Simulation summary

[GLLB-SC] SiGe3O8 [Immm]: directionally averaged hole effective mass (harmonic mean) = 1.558 m_0
[PBE+D3(BJ)] ice VIII (dihydrogen monoxide) [I41/amd], biaxial ε∥ = -0.5%, (001) plane (remark: without LO-TO splitting): highest Γ-point phonon frequency = 3443 cm-1; vs experiment: unstrained H2O (I41/amd): highest zone-centre phonon = 3477 cm⁻¹ (powder, 100 K, Raman scattering)
[PET-MAD-S 1.6 (machine-learned potential)] TaNbC2 [P-3m1]: bulk modulus = 240 GPa
[DFT-PBE] Ta2NbN3 [P-6m2], -0.8% strain applied along the [1-100] axis: atomic volume = 11 Å³ per atom
[DFT-PBE] MgBe4Au3 [R3]: formation energy per atom = -0.1 eV/atom
[DFT-PBE] InCrO3 [Pna21], spins antiparallel between neighbouring (001) planes: highest spin magnetic moment among all atomic sites = 2.378 μB, E − E(FM start) = 2.71 meV per Cr atom; vs experiment: InCrO3 (Pnma): ordered moment = 2.5 μB (for Cr, 1.5 K, neutron powder diffraction)
[PBE0@PBE] LiBrF6 [R-3]: theoretical direct band gap = 5.802 eV
[DFT-PBEsol] SnCuO2, ultrathin sheet, +1.6% uniaxial strain along the shortest lattice vector, other dimensions fixed: strain energy = 1.744 meV/atom, uniaxial membrane stress (negative in compression) = 1.172 N/m
[DFT-PBEsol] YPd3Ge [P4mm], biaxial ε∥ = +1%, (001) plane: atomic volume = 18 Å³ per atom
[DFT-PBEsol] AlBNAs [R3m]: formation energy per atom = -0.6 eV/atom
[PBE+D3(BJ)] α-plumbous oxide [P4/nmm]: electron effective mass = 0.31 m_0
[DFT-PBEsol] In5AlP2As4 [Pm] (remark: doubtful: it includes the strain energy of another functional's geometry): formation energy per atom = -0.2 eV/atom
[r2SCAN+rVV10] TiSSe [P63mc]: theoretical bandgap = 0.0 eV
[DFT (LDA)] tetragonal magnesium difluoride, biaxial ε∥ = +1%, (001) plane: atomic volume = 11 Å³ per atom; vs experiment: unstrained MgF2 (P42/mnm): volume = 10.88 Å³/atom (diffraction)
[optB88-vdW] 4H-gold (remark: doubtful): Fermi-surface average of vF = 13.87 10⁵ m/s
[DFT-PBE] Hf3ZrN4 [Pm-3m]: softest optical mode frequency at q = 0 (negative if unstable) = 142.6 cm-1
[MACE-MPA-0 (machine-learned potential)] monoclinic Li2MnO3, (001)-plane biaxial strain: +3%, cell clamped out of plane: strain energy = 16.70 meV/atom, mean in-plane stress (negative in compression) = 9.488 GPa
[MACE-MPA-0 (machine-learned potential)] Y3AlO6 [R3]: single-crystal elastic constant C44 = 71.06 GPa, VRH Poisson's ratio = 0.303, isotropic aggregate VP = 6.970 km s⁻¹, transverse wave speed cT in a polycrystalline solid = 3.705 km s⁻¹, Debye temperature from elastic constants = 524.1 K
[DFT-PBE] digallium trisulfide (Ga2S3) [R-3c], biaxial ε∥ = +1.2%, (0001) plane: softest optical mode frequency at q = 0 (negative if unstable) = 65.45 cm-1
[DFT-PBE] Sr2HfRuO6 [P4/mmm]: density of states N(E) averaged over approximately EF ± 0.2 eV = 0.238 states/eV per atom, spin polarization near the Fermi level = -65.87 %, highest spin magnetic moment among all atomic sites = 1.393 μB
[MACE-MPA-0 (machine-learned potential)] Sr2ZrTiO6 [Pmm2]: atomic volume = 14 Å³ per atom
[PBE+U] EuMnSiO4 [P212121]: net spin moment = 0.0 μB per atom
[DFT-PBEsol] MoN [P63/mmc]: lattice parameter along the a axis = 2.832 Å, c lattice constant = 11.30 Å, theoretical density = 9.306 g/cm3, mean nearest-neighbour (NN) spacing = 2.146 Å, shortest N nearest-neighbour distance = 2.131 Å, longest N bond length in the first coordination shell = 2.190 Å; vs experiment: MoN (hexagonal): density = 9.2 g/cm³ (298 K)
[DFT-PBE] Na2LiF3 [P-3m1], (0001)-plane biaxial strain: +2%, cell clamped out of plane (remark: without LO-TO splitting): highest Γ-point phonon frequency = 458 cm-1